Measurements on unstrained RuV (Pm-3m) find a volume of 13.50 Å³/atom (diffraction).
Q: What does r2SCAN meta-GGA give for B2 RuV (+1.5% biaxial strain in the (110) plane)?
A: The atomic volume is 13.5 Å³ per atom.

Task: estimate the r2SCAN+rVV10 result for ordered MgMnSe0.5Te1.5 (P-4m2, #115) (remark: not the ground state).
Answer: electron effective mass 1.67 m_e

Task: estimate the DFT (PBEsol) result for Ag2PdNiO4 (P2/m, #10) (remark: without LO-TO splitting).
Answer: highest phonon wavenumber at q = 0 (without LO–TO splitting) 633 1/cm

Q: What does r2SCAN meta-GGA give for Cu2SrSiSe4 (I-42m, #121)?
A: The theoretical density is 5.056 g/cc, the mean nearest-neighbour (NN) spacing is 2.434 Å, the lattice parameter along the a axis is 6.560 Å, the unit-cell parameter c is 8.527 Å and the average nearest-neighbor distance at the 4-coordinate Sr site is 3.099 Å.

Q: What does HSE06 hybrid DFT give for Cd3InZn (Cm, #8)?
A: The calculated energy gap is 0.00 eV.

Task: estimate the SCAN result for SrZnPt2Sn (I-4m2).
Answer: atomic volume 20.8 Å³ per atom

Q: What does r2SCAN+D3(BJ) give for HfSeTe (P3m1, #156) (at 3 GPa)?
A: The dilatation ΔV/V is -7.988 %.

Task: estimate the DFT (PBEsol) result for MgAg2TiSe4 (I-4) (+1.5% shear strain between [110] and [001]) (remark: without LO-TO splitting).
Answer: highest phonon wavenumber at q = 0 (without LO–TO splitting) 319 1/cm

Task: estimate the r2SCAN meta-GGA result for MgSiPAs (I212121, #24).
Answer: m_h* (harmonic average over directions) 0.318 m_e

Q: What does DFT (PBEsol) give for In3Co2 (P-3m1, #164)?
A: The elastic stiffness constant C13 is 65.06 GPa, the elastic stiffness constant C33 is 229.9 GPa, the elastic stiffness constant C44 is 56.40 GPa, the highest spin magnetic moment among all atomic sites is 0.352 μ_B, the polycrystalline Poisson's ratio ν (Hill average) is 0.294 and the longitudinal sound velocity v_l (polycrystalline) is 4.587 km/s.

Q: What does PET-OMAD-S (machine-learned potential) give for GeSi5C6 (Pmm2, #25)?
A: The shear modulus (VRH average) is 166.2 GPa, the aggregate Young's modulus Y (VRH) is 393.3 GPa, the polycrystalline Poisson's ratio ν (Hill average) is 0.183, the empirical Vickers hardness estimate is 25.10 GPa, the longitudinal sound velocity v_l (polycrystalline) is 10.73 km/s and the polycrystalline transverse sound velocity is 6.680 km/s.

Q: What does PET-OMAD-S (machine-learned potential) give for AuWTi (P-3m1, #164) (remark: without LO-TO splitting)?
A: The highest phonon wavenumber at q = 0 (without LO–TO splitting) is 274 1/cm.

Q: What does HSE06 hybrid DFT give for GeSeTe (C2/m, #12)?
A: The calculated energy gap is 0.00 eV.

Q: What does rMS-RPBEl give for AlWTaTi (Pmmm, #47)?
A: The calculated energy gap is 0.00 eV.

Q: What does DFT (PBEsol) give for Ga3B2P5 (Imm2, #44)?
A: The E_form is -0.26 eV per atom.

Q: What does r2SCAN meta-GGA give for FeMnO3 (R3, #146)?
A: The shear modulus (VRH average) is 76.12 GPa, the aggregate Young's modulus Y (VRH) is 202.2 GPa, the elastic stiffness constant C11 is 312.1 GPa, the elastic stiffness constant C12 is 159.7 GPa, the elastic stiffness constant C13 is 132.6 GPa and the elastic stiffness constant C33 is 292.3 GPa.

Task: estimate the r2SCAN meta-GGA result for ordered Ir3Si0.5Ge0.5 (I-42m, #121) (+1.5% uniaxial strain along [001]).
Answer: DOS within ~0.2 eV of E_F 0.538 states/eV per atom, energy relative to the unstrained structure 3.582 meV/atom and uniaxial normal stress (compression negative) 5.392 GPa

Task: estimate the DFT (PBEsol) result for In2Al2As3Bi (Pmm2, #25) (remark: without LO-TO splitting).
Answer: highest phonon wavenumber at q = 0 (without LO–TO splitting) 336 1/cm

Task: estimate the PET-MAD-S 1.6 (machine-learned potential) result for Zn4AgHf (P4/mmm, #123).
Answer: bulk modulus K 96 GPa

Q: What does HSE06 hybrid DFT give for Ga5Si (P-62m, #189)?
A: The DOS within ~0.2 eV of E_F is 0.338 states/eV per atom.

Task: estimate the r2SCAN+rVV10 result for Pt3CaB (P4mm, #99).
Answer: DOS within ~0.2 eV of E_F 0.321 states/eV per atom

In experiments on unstrained MgGeO3 (Pbca), the optical gap is 5.68 eV (polycrystal, 295 K, diffuse reflectance).
Q: What does HSE06 hybrid DFT give for CaIrO3-type magnesium metagermanate (+2% biaxial strain in the (010) plane)?
A: The calculated min. direct gap is 4.353 eV.

Task: estimate the DFT (PBEsol) result for Mg2PbHg3Se3Te3 (Cm).
Answer: polycrystalline transverse sound velocity 1.290 km/s and θ_D^el 136.6 K

Q: What does TPSS give for In3GaAl2As6 (P-4m2)?
A: The calculated min. direct gap is 0.552 eV.

Q: What does HSE06 hybrid DFT give for TiSiO4 (titanium orthosilicate) (C2221, #20)?
A: The calculated energy gap is 5.95 eV.

Q: What does r2SCAN meta-GGA give for Ir2Mn (Cmmm, #65) (+2.4% uniaxial strain along [010]) (remark: doubtful: two programs disagree under PBEsol)?
A: The shortest Ir nearest-neighbour distance is 2.662 Å.

Q: What does r2SCAN meta-GGA give for SrRa3O4 (Cmmm, #65)?
A: The lowest optical phonon frequency at Γ (imaginary shown as negative) is -60.23 1/cm, the one-third of the trace of the high-frequency dielectric tensor is 3.885 and the polarization-averaged long-wavelength refractive index is 1.971.

Q: What does PET-OMAD-S (machine-learned potential) give for AlZn2AgSe4 (I-42m, #121)?
A: The shear modulus (VRH average) is 23.70 GPa, the aggregate Young's modulus Y (VRH) is 62.99 GPa, the elastic stiffness constant C11 is 81.92 GPa, the elastic stiffness constant C12 is 51.49 GPa, the elastic stiffness constant C13 is 51.55 GPa and the elastic stiffness constant C33 is 80.23 GPa.

Q: What does MACE-MPA-0 (machine-learned potential) give for CuAgO2 (Pmmm, #47)?
A: The E_form is -0.51 eV per atom.

Task: estimate the r2SCAN meta-GGA result for CdPt3 (Pm-3m, #221) (-1.6% biaxial strain in the (001) plane).
Answer: DOS within ~0.2 eV of E_F 0.869 states/eV per atom, mean Fermi speed 4.545 10⁵ m/s, energy relative to the unstrained structure 5.083 meV/atom and avg. in-plane stress (+ = tension) -3.416 GPa

Q: What does HSE03 give for ordered Ca3Mg0.5Cd1.5In (I4mm, #107) (on the lattice of Ca6MgCd3Al2)?
A: The DOS within ~0.4 eV of E_F is 0.506 states/eV per atom.

Task: estimate the DFT (PBEsol) result for Al5NP3As (Imm2) (remark: doubtful).
Answer: one-third of the trace of the high-frequency dielectric tensor 8.907, average lattice thermal conductivity at room temperature 18.83 W m-1 K-1, directionally averaged lattice thermal conductivity at room temperature without isotope scattering 18.83 W m-1 K-1 and polarization-averaged long-wavelength refractive index 2.984